DFT results

We ran PBEsol on monoclinic CoIrNi$_2$Si$_4$ [Pm, #6] and found that its formation energy is -0.64 eV per atom.
When tetragonal RuNi [P4/nmm, #129] is calculated with PBEsol (remark: doubtful: it includes the strain energy of another functional's geometry), the formation energy is 0.13 eV per atom.
When monoclinic Pb$_3$Sn$_2$Se$_5$ [C2/m, #12] is calculated with r²SCAN, the formation energy is -0.57 eV per atom.
We ran PBEsol on YBa2Cu3O7 [Pmmm] and found that its formation energy is -1.87 eV per atom. Experiment gives it a formation enthalpy of -2.12 eV/atom (solution calorimetry).